Relaxed structures from a DFT study of interstitial Ti in GeSe (Pnma)

They can include metastable forms and reference structures, such as a clean host or a free molecule. Learned potentials proposed many of the starting structures, and made any amorphous part.

A periodic cell (Ge24Se24Ti, charge +4), relaxed in r2SCAN+rVV10 with forces of up to 0.12 eV/Å left:
49
Lattice="0 -3.7969 -9.0978 0 -11.3908 0 -10.9665 0 -4.5489" pbc="T T T"
Ge -9.685 -14.231 -13.047
Se -9.345 -8.509 -11.542
Se -9.368 -12.321 -11.431
Se -9.288 -4.718 -11.42
Ge -6.938 -12.207 -10.812
Ge -6.855 -4.686 -10.753
Ge -6.861 -8.482 -10.697
Ge -1.4 -4.848 -9.552
Ge -1.263 -12.285 -9.516
Se -3.819 -8.58 -9.169
Se -7.425 -10.389 -9.115
Se -7.205 -6.585 -9.066
Se -7.257 -2.729 -9.144
Se -3.736 -12.454 -8.978
Se -3.867 -4.767 -8.921
Ge -9.682 -6.623 -8.58
Ge -9.881 -10.433 -8.358
Ge -9.567 -2.752 -8.374
Ge -4.082 -10.468 -7.444
Ge -4.145 -6.796 -7.352
Ge -4.084 -2.849 -7.198
Se -1.527 -10.491 -6.877
Se -9.425 -8.481 -6.855
Se -1.56 -6.609 -6.877
Se -9.392 -4.705 -6.897
Se -9.331 -12.282 -6.742
Se -1.562 -2.972 -6.467
Ge -6.881 -8.407 -6.406
Ge -6.764 -12.304 -6.329
Ge -6.797 -4.68 -6.279
Ge -0.501 -8.371 -5.58
Ge -1.411 -4.982 -4.945
Se -7.198 -10.355 -4.71
Se -7.238 -6.583 -4.644
Se -7.105 -2.791 -4.585
Ge -0.892 -13.098 -4.491
Se -3.862 -12.161 -4.52
Se -3.722 -8.715 -4.465
Se -3.905 -4.91 -4.5
Ti -1.84 -10.526 -4.421
Ge -9.716 -6.705 -4.086
Ge -9.612 -2.724 -4.112
Ge -5.076 -10.386 -3.144
Ge -4.37 -2.878 -2.993
Ge -4.124 -6.801 -2.755
Se -1.834 -2.814 -2.318
Se -1.644 -6.733 -2.207
Se -1.638 -10.458 -2.009
Ge -1.336 -4.813 -0.601

A periodic cell (Ge24Se24Ti, charge +2), relaxed in r2SCAN+rVV10 with forces of up to 0.17 eV/Å left:
49
Lattice="0 -3.7969 -9.0978 0 -11.3908 0 -10.9665 0 -4.5489" pbc="T T T"
Ge -9.838 -10.512 -12.969
Ge -10.062 -14.28 -12.906
Se -9.412 -8.5 -11.422
Se -9.406 -4.794 -11.402
Se -9.559 -12.335 -11.245
Ge -6.898 -4.577 -11.068
Ge -7.142 -12.279 -10.775
Ge -6.827 -8.46 -10.85
Ge -1.38 -12.401 -9.563
Ge -1.331 -8.595 -9.593
Ge -1.326 -4.79 -9.618
Se -7.149 -6.504 -9.299
Se -7.082 -10.409 -9.163
Se -7.133 -2.802 -9.192
Se -3.779 -4.825 -9.052
Se -3.825 -12.421 -9.007
Se -3.791 -8.63 -9.03
Ge -9.587 -6.661 -8.605
Ge -9.622 -2.811 -8.533
Ge -9.498 -10.353 -8.424
Ge -3.993 -6.735 -7.352
Ge -4.131 -2.962 -7.362
Ge -4.099 -10.518 -7.317
Se -9.298 -4.767 -6.937
Se -9.218 -12.303 -6.838
Se -1.586 -10.527 -6.779
Se -9.042 -8.405 -6.839
Se -1.498 -6.629 -6.831
Se -1.624 -2.896 -6.682
Ge -6.816 -4.765 -6.642
Ge -6.697 -7.463 -6.326
Ge -6.763 -12.336 -6.125
Ge -0.636 -8.53 -5.364
Ge -1.278 -12.351 -5.008
Ge -1.249 -4.809 -5.032
Se -3.531 -8.644 -4.57
Se -7.154 -2.962 -4.626
Se -3.789 -12.452 -4.51
Se -7.363 -10.479 -4.457
Se -3.763 -4.839 -4.498
Se -7.242 -6.515 -4.081
Ge -9.644 -2.82 -4.112
Ti -5.918 -8.625 -3.991
Ge -4.073 -10.601 -2.858
Ge -4.023 -6.717 -2.861
Ge -4.115 -2.957 -2.804
Se -1.678 -10.478 -2.2
Se -1.65 -6.729 -2.166
Se -1.632 -2.916 -2.174

A periodic cell (Ge24Se24Ti, charge +2, atomic moments summing to 1.5 μB), relaxed in r2SCAN+rVV10 with forces of up to 0.13 eV/Å left:
49
Lattice="0 -3.7969 -9.0978 0 -11.3908 0 -10.9665 0 -4.5489" pbc="T T T"
Se -9.299 -12.265 -11.462
Se -9.295 -8.519 -11.477
Se -9.313 -4.715 -11.446
Ge -6.79 -12.288 -10.774
Ge -6.862 -4.679 -10.778
Ge -6.694 -8.435 -10.725
Ge -1.391 -8.583 -9.622
Ge -1.396 -12.223 -9.457
Ge -1.355 -4.892 -9.468
Se -3.9 -12.469 -9.164
Se -7.103 -10.379 -9.096
Se -3.915 -8.577 -9.122
Se -7.162 -6.569 -9.081
Se -7.208 -2.777 -9.119
Se -3.871 -4.806 -9.041
Ge -9.643 -6.617 -8.517
Ge -9.683 -2.807 -8.534
Ge -9.667 -10.4 -8.388
Ge -4.621 -10.549 -7.652
Ge -4.192 -2.892 -7.364
Ge -4.168 -6.742 -7.346
Se -9.318 -4.702 -6.874
Se -9.289 -12.327 -6.824
Se -1.7 -10.47 -6.819
Se -9.288 -8.464 -6.8
Se -1.601 -6.636 -6.818
Se -1.664 -2.895 -6.784
Ge -6.79 -12.337 -6.257
Ge -6.789 -8.411 -6.301
Ge -6.803 -4.669 -6.26
Ge -0.58 -8.522 -5.522
Ge -0.729 -12.384 -5.45
Ge -1.29 -4.764 -5.077
Se -7.159 -10.365 -4.644
Se -3.867 -8.604 -4.568
Se -7.158 -6.568 -4.585
Se -7.15 -2.798 -4.556
Se -3.99 -12.402 -4.479
Se -3.755 -4.808 -4.481
Ti -2.294 -10.545 -4.187
Ge -9.653 -6.617 -4.112
Ge -9.657 -2.787 -4.071
Ge -9.66 -10.436 -4.007
Ge -4.95 -10.476 -3.055
Ge -4.115 -6.731 -2.82
Ge -4.13 -2.928 -2.779
Se -1.664 -6.701 -2.196
Se -1.651 -2.86 -2.192
Se -1.391 -10.456 -1.931

A periodic cell (Ge24Se24Ti), relaxed in r2SCAN+rVV10 with forces of up to 0.13 eV/Å left:
49
Lattice="0 -3.7969 -9.0978 0 -11.3908 0 -10.9665 0 -4.5489" pbc="T T T"
Se -9.431 -12.389 -11.527
Se -9.455 -8.588 -11.477
Se -9.401 -4.772 -11.495
Ge -6.956 -12.377 -11.008
Ge -6.961 -8.572 -11.03
Ge -6.916 -4.694 -10.97
Ge -1.4 -8.523 -9.462
Ge -1.457 -4.887 -9.377
Ge -1.515 -12.455 -9.255
Se -7.236 -10.456 -9.313
Se -7.137 -6.656 -9.27
Se -7.228 -2.843 -9.255
Se -4 -4.692 -9.2
Se -4.056 -12.315 -9.108
Se -3.926 -8.574 -9.105
Ge -9.665 -2.88 -8.599
Ge -9.528 -10.41 -8.463
Ge -9.284 -6.724 -8.207
Ge -4.174 -6.6 -7.468
Ge -4.326 -2.839 -7.467
Ge -4.32 -10.411 -7.401
Se -1.698 -6.557 -7.123
Se -1.808 -2.769 -6.951
Se -9.236 -12.335 -6.923
Se -1.783 -10.492 -6.883
Se -9.129 -4.71 -6.826
Se -8.903 -8.642 -6.713
Ge -6.723 -12.365 -6.212
Ge -6.408 -8.642 -6.11
Ge -6.617 -4.738 -6.132
Ge -1.557 -12.388 -5.254
Ge -1.207 -4.935 -5.192
Ti -1.099 -9.765 -4.588
Se -3.487 -8.665 -4.629
Se -3.934 -12.499 -4.472
Se -7.084 -10.502 -4.491
Se -3.67 -4.9 -4.481
Se -7.143 -2.853 -4.492
Se -7.048 -6.634 -4.448
Ge -0.695 -7.258 -4.235
Ge -9.648 -10.489 -4.147
Ge -9.595 -6.696 -4.127
Ge -9.673 -2.886 -4.067
Ge -4.084 -10.463 -2.911
Ge -4.086 -6.85 -2.905
Ge -4.098 -3.034 -2.782
Se -1.663 -10.442 -2.187
Se -1.644 -2.9 -2.091
Se -1.681 -6.742 -1.986

A periodic cell (Ge24Se24Ti, atomic moments summing to 1.4 μB), relaxed in r2SCAN+rVV10 with forces of up to 0.11 eV/Å left:
49
Lattice="0 -3.7969 -9.0978 0 -11.3908 0 -10.9665 0 -4.5489" pbc="T T T"
Ge -9.683 -14.243 -13.109
Ge -9.679 -6.62 -13.083
Se -9.402 -12.309 -11.437
Se -9.286 -8.535 -11.404
Se -9.296 -4.703 -11.416
Ge -6.778 -12.266 -10.878
Ge -6.751 -8.477 -10.754
Ge -6.793 -4.666 -10.841
Ge -1.338 -8.573 -9.637
Ge -1.307 -4.862 -9.595
Ge -1.355 -12.283 -9.512
Se -7.132 -2.759 -9.192
Se -3.843 -12.44 -9.071
Se -3.844 -8.561 -9.1
Se -7.144 -6.557 -9.137
Se -3.814 -4.837 -9.111
Se -7.05 -10.321 -9.02
Ge -9.634 -6.606 -8.567
Ge -9.594 -2.76 -8.574
Ge -9.544 -10.367 -8.451
Ge -4.402 -10.501 -7.523
Ge -4.173 -6.699 -7.399
Ge -4.087 -2.956 -7.347
Se -9.299 -4.67 -6.924
Se -1.577 -3.053 -6.917
Se -9.232 -12.306 -6.839
Se -9.298 -8.435 -6.818
Se -1.746 -10.459 -6.748
Se -1.655 -6.744 -6.684
Ge -6.793 -8.427 -6.312
Ge -6.741 -12.335 -6.216
Ge -6.816 -4.678 -6.248
Ge -0.892 -12.498 -5.439
Ge -0.864 -8.639 -5.158
Ge -1.326 -4.825 -5.064
Se -3.723 -12.7 -4.801
Se -7.145 -10.367 -4.616
Se -7.201 -6.582 -4.59
Se -4.064 -8.402 -4.509
Se -3.795 -4.793 -4.455
Se -7.182 -2.816 -4.546
Ti -2.746 -10.553 -4.149
Ge -9.691 -6.602 -4.034
Ge -4.963 -10.144 -2.923
Ge -4.107 -2.829 -2.864
Ge -4.16 -6.626 -2.756
Se -1.61 -2.895 -2.252
Se -1.666 -6.708 -2.204
Se -1.395 -10.456 -2.052

A periodic cell (Ge24Se24Ti, charge -1, atomic moments summing to 0.8 μB), relaxed in r2SCAN+rVV10 with forces of up to 0.17 eV/Å left:
49
Lattice="0 -3.7969 -9.0978 0 -11.3908 0 -10.9665 0 -4.5489" pbc="T T T"
Se -9.077 -12.289 -11.503
Se -9.174 -8.432 -11.485
Se -9.191 -4.632 -11.483
Ge -6.603 -12.288 -10.769
Ge -6.757 -4.607 -10.767
Ge -6.749 -8.454 -10.67
Ge -1.338 -8.658 -9.623
Ge -1.346 -4.917 -9.583
Ge -1.346 -12.324 -9.545
Se -7.209 -6.521 -9.108
Se -3.82 -4.918 -9.072
Se -7.107 -2.761 -9.075
Se -3.818 -12.467 -9.027
Se -3.815 -8.654 -8.998
Se -7.276 -10.193 -8.919
Ge -9.789 -6.607 -8.583
Ge -9.738 -10.248 -8.471
Ge -9.614 -2.793 -8.536
Ge -4.023 -3.034 -7.36
Ge -4.158 -10.592 -7.349
Ge -4.087 -6.788 -7.27
Se -1.464 -3.126 -6.999
Se -9.344 -12.284 -6.845
Se -9.444 -8.366 -6.792
Se -9.325 -4.619 -6.816
Se -1.637 -10.537 -6.624
Se -1.583 -6.862 -6.608
Ge -6.84 -12.325 -6.482
Ge -6.871 -8.353 -6.533
Ge -6.816 -4.626 -6.325
Ge -1.032 -12.687 -5.307
Ge -1.258 -4.879 -5.117
Se -7.17 -10.359 -4.873
Se -3.543 -12.721 -4.77
Ge -0.938 -8.59 -4.747
Se -7.118 -6.523 -4.666
Se -7.012 -2.714 -4.635
Se -4.278 -8.339 -4.548
Se -3.768 -4.802 -4.516
Ti -2.868 -10.366 -4.17
Ge -9.475 -2.763 -4.107
Ge -9.611 -10.36 -4.03
Ge -9.531 -6.537 -4.046
Ge -5.287 -10.239 -3.151
Ge -4.109 -2.883 -2.891
Ge -4.275 -6.573 -2.786
Se -1.759 -6.761 -2.247
Se -1.645 -2.974 -2.214
Se -1.582 -10.505 -2.04

A periodic cell (Ge24Se24Ti, charge -1, atomic moments summing to 1.9 μB), relaxed in r2SCAN+rVV10 with forces of up to 0.14 eV/Å left:
49
Lattice="0 -3.7969 -9.0978 0 -11.3908 0 -10.9665 0 -4.5489" pbc="T T T"
Ge -9.719 -14.238 -13.099
Se -9.421 -12.286 -11.428
Se -9.265 -8.515 -11.448
Se -9.309 -4.722 -11.446
Ge -6.805 -12.268 -10.923
Ge -6.769 -8.501 -10.762
Ge -6.818 -4.66 -10.831
Ge -1.343 -8.563 -9.651
Ge -1.324 -4.823 -9.607
Ge -1.377 -12.308 -9.514
Se -7.162 -2.744 -9.193
Se -3.848 -8.556 -9.113
Se -7.139 -6.561 -9.138
Se -3.815 -4.823 -9.109
Se -3.855 -12.42 -9.044
Se -7.095 -10.345 -9.033
Ge -9.623 -6.623 -8.55
Ge -9.633 -2.771 -8.56
Ge -9.576 -10.373 -8.445
Ge -4.345 -10.454 -7.474
Ge -4.128 -6.682 -7.386
Ge -4.078 -2.934 -7.308
Se -9.27 -4.684 -6.902
Se -1.564 -3.02 -6.864
Se -9.23 -12.313 -6.829
Se -9.274 -8.447 -6.803
Se -1.723 -10.45 -6.749
Se -1.631 -6.76 -6.678
Ge -6.751 -8.453 -6.305
Ge -6.727 -12.349 -6.24
Ge -6.783 -4.689 -6.221
Ge -0.818 -12.455 -5.366
Ge -0.889 -8.668 -5.102
Ge -1.306 -4.823 -5.069
Se -3.805 -12.726 -4.846
Se -7.151 -10.382 -4.609
Se -7.151 -6.6 -4.56
Se -4.068 -8.409 -4.525
Se -3.796 -4.781 -4.475
Se -7.143 -2.806 -4.525
Ti -2.755 -10.597 -4.208
Ge -9.649 -6.588 -4.069
Ge -9.649 -2.836 -4.046
Ge -4.976 -10.151 -2.941
Ge -4.13 -2.816 -2.876
Ge -4.168 -6.612 -2.773
Se -1.629 -2.881 -2.265
Se -1.685 -6.723 -2.196
Se -1.449 -10.454 -2.075

A periodic cell (Ge24Se24Ti, charge +1, atomic moments summing to 0.8 μB), relaxed in r2SCAN+rVV10:
49
Lattice="0 -3.7969 -9.0978 0 -11.3908 0 -10.9665 0 -4.5489" pbc="T T T"
Ge -9.844 -14.279 -13.015
Ge -9.84 -10.505 -12.984
Se -9.416 -8.507 -11.41
Se -9.403 -4.788 -11.412
Se -9.549 -12.358 -11.281
Ge -6.897 -4.569 -11.136
Ge -7.136 -12.257 -10.76
Ge -6.82 -8.454 -10.801
Ge -1.401 -12.409 -9.551
Ge -1.36 -8.595 -9.588
Ge -1.345 -4.816 -9.569
Se -7.199 -6.508 -9.278
Se -7.143 -2.814 -9.216
Se -7.118 -10.394 -9.13
Se -3.847 -12.432 -9.002
Se -3.814 -8.632 -8.999
Se -3.813 -4.844 -9.023
Ge -9.609 -6.688 -8.56
Ge -9.632 -2.83 -8.569
Ge -9.528 -10.348 -8.39
Ge -4.104 -10.539 -7.306
Ge -3.979 -6.751 -7.305
Ge -4.155 -2.969 -7.34
Se -9.327 -4.761 -6.94
Se -9.275 -12.331 -6.843
Se -1.577 -10.529 -6.796
Se -9.036 -8.422 -6.794
Se -1.473 -6.632 -6.834
Ge -6.838 -4.796 -6.676
Se -1.641 -2.885 -6.728
Ge -6.676 -7.428 -6.284
Ge -6.812 -12.326 -6.146
Ge -0.617 -8.524 -5.336
Ge -1.273 -12.37 -5.053
Ge -1.24 -4.773 -5.074
Se -3.481 -8.694 -4.59
Se -7.153 -2.947 -4.637
Se -3.781 -12.445 -4.501
Se -3.742 -4.825 -4.524
Se -7.295 -10.53 -4.407
Se -7.281 -6.432 -4.083
Ge -9.625 -2.82 -4.108
Ti -5.889 -8.499 -3.944
Ge -4.037 -10.558 -2.873
Ge -4.01 -6.747 -2.949
Ge -4.132 -2.956 -2.813
Se -1.655 -10.516 -2.172
Se -1.675 -6.722 -2.161
Se -1.65 -2.917 -2.168

A periodic cell (Ge24Se24Ti, charge +1, atomic moments summing to 2.1 μB), relaxed in r2SCAN+rVV10 with forces of up to 0.19 eV/Å left:
49
Lattice="0 -3.7969 -9.0978 0 -11.3908 0 -10.9665 0 -4.5489" pbc="T T T"
Ge -9.742 -14.29 -13.075
Ge -9.891 -10.505 -13.122
Se -9.379 -8.547 -11.516
Se -9.456 -12.329 -11.418
Se -9.394 -4.812 -11.412
Ge -6.876 -4.64 -11.052
Ge -7.039 -12.27 -10.832
Ge -6.824 -8.491 -10.805
Ge -1.412 -12.347 -9.555
Ge -1.402 -8.563 -9.556
Ge -1.378 -4.789 -9.513
Se -7.141 -2.796 -9.265
Se -7.168 -10.423 -9.168
Se -7.16 -6.605 -9.188
Se -3.863 -12.366 -8.992
Se -3.862 -4.799 -8.997
Se -3.859 -8.58 -8.948
Ge -9.623 -2.822 -8.558
Ge -9.626 -10.458 -8.498
Ge -9.578 -6.671 -8.538
Ge -4.092 -6.698 -7.251
Ge -4.163 -2.9 -7.337
Ge -4.085 -10.478 -7.25
Se -9.233 -4.721 -6.924
Se -9.238 -12.331 -6.85
Se -1.552 -10.519 -6.798
Se -9.205 -8.583 -6.834
Se -1.56 -6.627 -6.792
Se -1.673 -2.873 -6.725
Ge -6.742 -8.142 -6.497
Ge -6.746 -4.635 -6.273
Ge -6.749 -12.243 -6.154
Ge -0.605 -8.554 -5.382
Ge -1.28 -12.371 -5.05
Ge -1.259 -4.766 -5.062
Se -7.288 -6.513 -4.605
Se -7.147 -2.812 -4.564
Se -3.77 -12.415 -4.499
Se -3.329 -8.674 -4.465
Se -3.764 -4.783 -4.531
Se -7.216 -10.541 -4.329
Ge -9.672 -2.818 -4.114
Ti -5.683 -8.506 -4.018
Ge -4.055 -10.606 -2.771
Ge -4.179 -6.507 -2.753
Ge -4.121 -2.923 -2.842
Se -1.65 -10.494 -2.122
Se -1.739 -6.658 -2.132
Se -1.679 -2.879 -2.126

A periodic cell (Ge24Se24Ti, charge +3, atomic moments summing to 0.8 μB), relaxed in r2SCAN+rVV10 with forces of up to 0.17 eV/Å left:
49
Lattice="0 -3.7969 -9.0978 0 -11.3908 0 -10.9665 0 -4.5489" pbc="T T T"
Se -9.41 -12.364 -11.569
Se -9.382 -8.497 -11.563
Se -9.309 -4.75 -11.513
Ge -6.86 -4.69 -10.837
Ge -6.911 -12.244 -10.743
Ge -6.869 -8.488 -10.729
Ge -1.506 -12.269 -9.458
Ge -1.533 -8.547 -9.5
Ge -1.435 -4.862 -9.462
Se -7.445 -10.387 -9.096
Se -4.035 -8.536 -9.095
Se -7.281 -6.588 -9.137
Se -7.266 -2.791 -9.142
Se -3.986 -12.365 -8.988
Se -3.936 -4.797 -8.908
Ge -9.714 -6.622 -8.538
Ge -9.656 -2.827 -8.496
Ge -9.826 -10.422 -8.346
Ge -4.223 -10.409 -7.354
Ge -4.245 -6.736 -7.263
Ge -4.173 -2.84 -7.253
Se -1.645 -10.438 -6.977
Se -1.615 -6.575 -6.865
Se -9.369 -4.719 -6.889
Se -9.359 -12.346 -6.824
Se -9.443 -8.482 -6.831
Se -1.563 -2.975 -6.805
Ge -6.805 -12.279 -6.269
Ge -6.912 -8.466 -6.284
Ge -6.809 -4.711 -6.24
Ge -0.474 -8.28 -5.543
Ge -0.395 -12.726 -5.442
Ge -1.31 -4.796 -5.06
Se -7.195 -10.38 -4.609
Se -7.298 -6.598 -4.578
Se -7.116 -2.813 -4.57
Se -3.564 -12.251 -4.526
Se -3.522 -8.688 -4.509
Se -3.768 -4.795 -4.49
Ti -1.57 -10.537 -4.446
Ge -9.619 -2.768 -4.186
Ge -9.691 -10.543 -4.146
Ge -9.823 -6.618 -4.144
Ge -4.366 -10.471 -2.942
Ge -4.069 -6.774 -2.862
Ge -4.062 -2.808 -2.871
Se -1.689 -6.645 -2.095
Se -1.668 -2.866 -2.139
Se -1.896 -10.469 -1.951

A periodic cell (Ge24Se24Ti), relaxed in r2SCAN+rVV10 with forces of up to 0.11 eV/Å left:
49
Lattice="0 -3.7969 -9.0978 0 -11.3908 0 -10.9665 0 -4.5489" pbc="T T T"
Se -9.492 -4.688 -11.608
Se -9.498 -12.349 -11.467
Se -9.406 -8.48 -11.547
Ge -7.014 -4.659 -11.21
Ge -7.093 -12.305 -10.852
Ge -6.896 -8.525 -10.798
Ge -1.42 -12.395 -9.467
Ge -1.448 -4.719 -9.544
Ge -1.453 -8.482 -9.444
Se -7.471 -6.49 -9.322
Se -7.233 -2.847 -9.305
Se -7.296 -10.448 -9.195
Se -3.971 -4.728 -9.196
Se -3.922 -12.334 -9
Se -3.935 -8.536 -8.911
Ge -9.676 -2.864 -8.502
Ge -9.759 -10.475 -8.399
Ge -9.844 -6.756 -8.414
Ge -4.325 -2.909 -7.423
Ge -4.036 -6.582 -7.254
Ge -4.15 -10.461 -7.245
Ge -6.8 -5.238 -7.081
Se -9.302 -4.818 -6.88
Se -9.222 -12.366 -6.799
Se -1.63 -10.535 -6.83
Se -9.124 -8.558 -6.806
Se -1.546 -6.632 -6.779
Se -1.814 -2.881 -6.738
Ge -6.657 -7.665 -6.275
Ge -6.679 -12.43 -6.108
Ge -0.491 -8.596 -5.416
Ge -1.371 -12.365 -5.088
Ge -1.261 -4.739 -5.097
Se -7.1 -2.921 -4.589
Se -3.718 -4.804 -4.466
Se -3.846 -12.397 -4.434
Se -7.107 -10.539 -4.371
Se -3.313 -8.537 -4.439
Ge -9.579 -2.744 -4.279
Ge -9.663 -10.366 -4.202
Ge -9.622 -6.712 -4.063
Se -7.072 -6.447 -4.13
Ti -5.637 -8.547 -3.993
Ge -3.953 -6.659 -2.827
Ge -4.135 -2.921 -2.798
Ge -4.18 -10.682 -2.574
Se -1.685 -10.444 -2.172
Se -1.674 -2.876 -2.11
Se -1.628 -6.627 -2.013

A periodic cell (Ge24Se24Ti, charge -1, atomic moments summing to 0.8 μB), relaxed in r2SCAN+rVV10:
49
Lattice="0 -3.7969 -9.0978 0 -11.3908 0 -10.9665 0 -4.5489" pbc="T T T"
Se -9.483 -12.386 -11.639
Se -9.417 -8.546 -11.619
Se -9.405 -4.846 -11.602
Ge -7.006 -8.598 -10.965
Ge -6.993 -4.616 -10.841
Ge -7.109 -12.487 -10.739
Se -3.99 -8.524 -9.335
Se -7.198 -6.661 -9.251
Ge -1.507 -4.785 -9.331
Se -4.085 -12.305 -9.152
Se -7.465 -10.454 -9.232
Ge -1.441 -8.456 -9.189
Ge -1.526 -12.338 -9.129
Se -4.047 -4.58 -9.116
Se -7.731 -2.939 -9.134
Ge -10.405 -3.176 -8.586
Ge -9.756 -10.4 -8.28
Ge -9.373 -6.737 -8.162
Ge -4.311 -6.607 -7.591
Ge -4.242 -10.358 -7.497
Se -1.815 -6.61 -7.265
Ge -4.181 -2.683 -7.332
Se -1.788 -10.304 -7.144
Se -1.667 -2.764 -6.943
Se -9.352 -12.357 -6.843
Se -8.995 -8.633 -6.638
Se -9.033 -4.906 -6.587
Ge -6.846 -12.343 -6.329
Ge -6.537 -4.825 -6.1
Ge -6.469 -8.609 -6.048
Ge -0.381 -12.605 -5.406
Ge -1.125 -5.194 -5.193
Se -3.419 -12.141 -4.582
Ti -1.42 -10.261 -4.554
Se -3.543 -8.615 -4.596
Se -7.007 -2.82 -4.563
Se -7.091 -10.536 -4.493
Se -3.511 -4.764 -4.504
Ge -9.472 -6.545 -4.367
Ge -0.805 -7.573 -4.276
Se -6.887 -6.701 -4.335
Ge -9.663 -10.595 -4.25
Ge -9.52 -2.885 -4.238
Ge -3.874 -2.709 -2.951
Ge -4.108 -10.434 -2.884
Ge -3.946 -6.685 -2.847
Se -1.555 -2.784 -2.078
Se -1.701 -10.387 -2.035
Se -1.57 -6.742 -2.037

A periodic cell (Ge24Se24Ti, charge +4), relaxed in HSE06 with forces of up to 0.13 eV/Å left:
49
Lattice="0 -3.7969 -9.0978 0 -11.3908 0 -10.9665 0 -4.5489" pbc="T T T"
Ge -9.689 -14.232 -13.037
Se -9.362 -8.501 -11.537
Se -9.382 -12.315 -11.433
Se -9.301 -4.715 -11.405
Ge -6.959 -12.192 -10.81
Ge -6.872 -8.481 -10.682
Ge -6.879 -4.697 -10.745
Ge -1.389 -4.86 -9.564
Ge -1.277 -12.285 -9.52
Se -3.807 -8.586 -9.177
Se -7.463 -10.383 -9.106
Se -7.288 -2.728 -9.144
Se -3.724 -12.453 -8.969
Se -7.221 -6.583 -9.05
Se -3.851 -4.774 -8.919
Ge -9.69 -6.619 -8.567
Ge -9.569 -2.746 -8.356
Ge -9.883 -10.437 -8.34
Ge -4.063 -10.461 -7.434
Ge -4.136 -6.797 -7.366
Ge -4.067 -2.861 -7.193
Se -1.511 -10.509 -6.883
Se -1.551 -6.61 -6.902
Se -9.398 -4.693 -6.894
Se -9.44 -8.48 -6.846
Se -9.325 -12.287 -6.728
Se -1.545 -2.974 -6.461
Ge -6.899 -8.403 -6.392
Ge -6.759 -12.298 -6.298
Ge -6.818 -4.678 -6.257
Ge -0.534 -8.385 -5.61
Ge -1.4 -4.985 -4.953
Se -7.199 -10.344 -4.69
Se -7.263 -6.585 -4.632
Se -7.126 -2.784 -4.572
Ge -0.879 -13.09 -4.497
Se -3.845 -12.151 -4.536
Se -3.702 -8.73 -4.491
Se -3.882 -4.908 -4.518
Ti -1.828 -10.529 -4.445
Ge -9.728 -6.704 -4.08
Ge -9.63 -2.707 -4.102
Ge -5.041 -10.394 -3.155
Ge -4.319 -2.871 -3.009
Ge -4.104 -6.806 -2.783
Se -1.813 -2.808 -2.338
Se -1.633 -6.739 -2.214
Se -1.635 -10.47 -2.03
Ge -1.339 -4.82 -0.612

A periodic cell (Ge24Se24Ti, charge +3, net moment 1 μB), relaxed in HSE06 with forces of up to 0.12 eV/Å left:
49
Lattice="0 -3.7969 -9.0978 0 -11.3908 0 -10.9665 0 -4.5489" pbc="T T T"
Se -9.403 -12.377 -11.567
Se -9.388 -8.489 -11.569
Se -9.319 -4.749 -11.491
Ge -6.871 -4.695 -10.833
Ge -6.903 -12.232 -10.732
Ge -6.873 -8.483 -10.716
Ge -1.491 -12.272 -9.473
Ge -1.524 -8.545 -9.534
Ge -1.429 -4.858 -9.496
Se -7.471 -10.379 -9.09
Se -4.005 -8.539 -9.079
Se -7.291 -6.583 -9.123
Se -7.277 -2.783 -9.145
Se -3.951 -12.362 -8.959
Se -3.913 -4.805 -8.894
Ge -9.717 -6.634 -8.544
Ge -9.639 -2.805 -8.48
Ge -9.817 -10.42 -8.315
Ge -4.149 -10.4 -7.323
Ge -4.209 -6.746 -7.26
Ge -4.137 -2.85 -7.24
Se -1.59 -10.448 -7.002
Se -1.585 -6.561 -6.884
Se -9.392 -4.71 -6.919
Se -9.344 -12.344 -6.801
Se -9.443 -8.473 -6.813
Se -1.531 -2.995 -6.815
Ge -6.797 -12.273 -6.253
Ge -6.924 -8.454 -6.265
Ge -6.839 -4.701 -6.236
Ge -0.515 -8.3 -5.592
Ge -0.401 -12.744 -5.443
Ge -1.312 -4.803 -5.054
Se -7.217 -10.379 -4.602
Se -7.35 -6.582 -4.581
Se -7.157 -2.804 -4.578
Se -3.581 -12.249 -4.539
Ti -1.594 -10.549 -4.471
Se -3.527 -8.69 -4.497
Se -3.756 -4.808 -4.507
Ge -9.654 -2.743 -4.17
Ge -9.704 -10.556 -4.135
Ge -9.86 -6.626 -4.129
Ge -4.381 -10.474 -2.948
Ge -4.058 -6.776 -2.857
Ge -4.061 -2.813 -2.896
Se -1.666 -2.865 -2.168
Se -1.675 -6.649 -2.11
Se -1.924 -10.472 -1.954

A periodic cell (Ge24Se24Ti, charge +2), relaxed in HSE06 with forces of up to 0.12 eV/Å left:
49
Lattice="0 -3.7969 -9.0978 0 -11.3908 0 -10.9665 0 -4.5489" pbc="T T T"
Ge -9.828 -10.521 -12.968
Ge -10.026 -14.278 -12.902
Se -9.414 -8.506 -11.424
Se -9.412 -4.792 -11.395
Se -9.564 -12.339 -11.24
Ge -6.911 -4.586 -11.063
Ge -7.153 -12.289 -10.772
Ge -6.829 -8.444 -10.839
Ge -1.389 -12.403 -9.576
Ge -1.335 -8.591 -9.598
Ge -1.328 -4.8 -9.618
Se -7.154 -6.489 -9.277
Se -7.092 -10.411 -9.182
Se -7.143 -2.81 -9.189
Se -3.773 -4.828 -9.062
Se -3.812 -12.422 -9.007
Se -3.783 -8.641 -9.037
Ge -9.583 -6.658 -8.596
Ge -9.622 -2.8 -8.529
Ge -9.489 -10.361 -8.414
Ge -3.979 -6.738 -7.367
Ge -4.116 -2.963 -7.373
Ge -4.083 -10.525 -7.322
Se -9.297 -4.759 -6.941
Se -9.22 -12.305 -6.818
Se -1.572 -10.529 -6.794
Se -9.042 -8.405 -6.846
Se -1.492 -6.623 -6.842
Se -1.619 -2.892 -6.69
Ge -6.821 -4.769 -6.621
Ge -6.72 -7.47 -6.306
Ge -6.766 -12.333 -6.11
Ge -0.65 -8.529 -5.375
Ge -1.278 -12.351 -5.023
Ge -1.247 -4.807 -5.043
Se -3.563 -8.643 -4.577
Se -7.165 -2.955 -4.621
Se -3.778 -12.451 -4.513
Se -3.744 -4.849 -4.496
Se -7.356 -10.465 -4.44
Se -7.238 -6.517 -4.069
Ge -9.646 -2.814 -4.104
Ti -5.922 -8.603 -3.977
Ge -4.078 -10.593 -2.87
Ge -4.025 -6.724 -2.868
Ge -4.107 -2.958 -2.811
Se -1.692 -10.494 -2.204
Se -1.665 -6.722 -2.17
Se -1.629 -2.915 -2.182
